{"formula": "PbSnO2", "sg": "P4mm", "case": "sheet, 3 layers", "xc": "rev-vdW-DF2", "remark": "doubtful", "CBM depth below vacuum [eV]": 5.55}
{"formula": "geikielite (MgTiO3)", "sg": "R-3", "case": "(0001) surface, 9.2 Å film", "xc": "BLYP", "CBM depth below vacuum [eV]": 2.18}
{"formula": "vacancy-ordered double perovskite caesium hexachloroplumbate(IV)", "case": "(110) slab, 7.7-Å-thick slab", "xc": "HSE06@PBE", "CBM depth below vacuum [eV]": 5.59}
{"formula": "α-germanium(II) selenide", "sg": "Pnma", "case": "atomically thin sheet, number of layers: 2", "xc": "DFT (LDA)", "CBM depth below vacuum [eV]": 4.00, "measured": "GeSe (Pnma): electron affinity 4.27 eV (ionisation energy less the band gap)"}
{"formula": "orthorhombic magnesium silicon nitride", "sg": "Pna2_1", "case": "(100) slab, 5.3-Å-thick slab", "xc": "DFT (LDA)", "CBM depth below vacuum [eV]": 2.84}
{"formula": "tetragonal GaIn2P3", "sg": "I-4m2", "case": "(100) slab, 6.1-Å-thick slab", "xc": "DFT-PBEsol", "CBM depth below vacuum [eV]": 4.82}
{"formula": "monoclinic ordered Hg0.25Zn0.75S", "sg": "Cm", "case": "(010) slab, 7.7-Å-thick slab", "xc": "PBEsol+D3(BJ)", "CBM depth below vacuum [eV]": 4.10}
{"formula": "tetragonal lanthanum aluminium oxide", "sg": "I4/mcm", "case": "(100) slab, 5.4-Å-thick slab", "xc": "PW91", "CBM depth below vacuum [eV]": 1.92}
{"formula": "orthorhombic ordered Ge0.25Si0.75", "sg": "Imm2", "case": "(010) slab, H-terminated 6.4 Å slab", "xc": "DFT-PBEsol", "CBM depth below vacuum [eV]": 3.62}
{"formula": "In3Se2S", "case": "sheet", "xc": "HSE06@PBE", "remark": "doubtful", "CBM depth below vacuum [eV]": 4.12}
{"formula": "brookite titanium(IV) oxide", "sg": "Pbca", "case": "(010) slab, 9.3-Å-thick slab", "xc": "DFT (LDA)", "CBM depth below vacuum [eV]": 5.64, "measured": "TiO2 (rutile, P42/mnm): electron affinity 3.9 eV (approximate)"}
{"formula": "BiSbSe2Te", "sg": "R3m", "case": "sheet, 2 layers", "xc": "PBE+D3", "CBM depth below vacuum [eV]": 4.75}
{"formula": "theta-Al2O3", "sg": "C2/m", "case": "(100) surface, 11.6 Å film", "xc": "DFT-PBE", "CBM depth below vacuum [eV]": 2.62, "measured": "Al2O3 (phase not stated): electron affinity 1.35 eV"}
{"formula": "orthorhombic ordered Si0.5Ge0.5", "sg": "Ama2", "case": "(100) slab, H-terminated 3.9 Å slab", "xc": "DFT-r2SCAN", "CBM depth below vacuum [eV]": 2.78}
{"formula": "CdI2-type hafnium(IV) sulfide", "case": "atomically thin sheet, 1-layer slab", "xc": "DFT (LDA)", "CBM depth below vacuum [eV]": 5.40}
{"formula": "rhombohedral GeBi2Te4", "sg": "R3m", "case": "atomically thin sheet, number of layers: 2", "xc": "r2SCAN+rVV10", "remark": "doubtful", "CBM depth below vacuum [eV]": 5.41}